First-principles data

Compound & Space group & observed & Method & Result \\
\hline
O5 Pt1 S1 & No. 2 & - & r2SCAN+D4 & maximum magnetic moment on an individual atom 0.68 μ_B; magnetic polarization J 0.00 T \\
Cs1 Si1 Te3 Zn1 & No. 12 & - & r2SCAN+rVV10 & mean atomic volume 36.3 Å3/atom \\
ZrNbRh6 & P63/mmc & - & r²SCAN & formation energy -0.65 eV per atom \\
MoO₃ (molybdenum trioxide) & No. 14 & MoO3 (Pnma): volume 12.69 Å³/atom (diffraction) & r2SCAN+D4 & mean atomic volume 12.9 Å3/atom \\